crystal & symmetry & experiment & method & remark & result \\
\hline
MnFeGa$_6$N$_8$ & P3m1 & - & r2SCAN & - & largest local moment 3.62 μ_B; magnetization 0.06 T; abs(P(E$_F$)) 100 %; energy gain of the FM state over the most stable alternative spin configuration -6 meV per magnetic atom \\
Co$_2$Pd$_5$Sn & P4/mmm & - & PBE & - & largest local moment 2.11 μ_B; magnetization 0.00 T; abs(P(E$_F$)) 0.0 %; energy gain of the FM state over the most stable alternative spin configuration -13 meV per magnetic atom \\
Na2CrO3 & C2/m & - & r2SCAN+U & - & largest local moment 1.72 μ_B; magnetization 0.00 T; energy gain of the FM state over the most stable alternative spin configuration -6 meV per magnetic atom \\
NiFe$_3$O$_6$ & P2$_1$ & - & r2SCAN+U & - & largest local moment 3.87 μ_B; magnetization 0.00 T; energy gain of the FM state over the most stable alternative spin configuration -157 meV per magnetic atom \\
NaCuMnO4 & Pm & - & r2SCAN+U & the magnetic order is undecided & largest local moment 2.69 μ_B; magnetization 0.15 T; energy gain of the FM state over the most stable alternative spin configuration -67.3 meV per magnetic atom \\
NaRa$_2$OsO$_6$ & P-3m1 & - & r2SCAN & the magnetic order is undecided & largest local moment 0.46 μ_B; magnetization 0.08 T; abs(P(E$_F$)) 100 % \\
LiMnAsO4 & Pc & - & r2SCAN+U & - & largest local moment 4.11 μ_B; magnetization 0.00 T; energy gain of the FM state over the most stable alternative spin configuration -3 meV per magnetic atom \\
Mn$_5$SiB$_2$ & I4/mcm & saturation moment per atom 0.7664 μB (polycrystal, 5 K, SQUID magnetometry) & PBE & - & largest local moment 1.59 μ_B; magnetization 1.12 T; abs(P(E$_F$)) 36 %; energy gain of the FM state over the most stable alternative spin configuration 38 meV per magnetic atom \\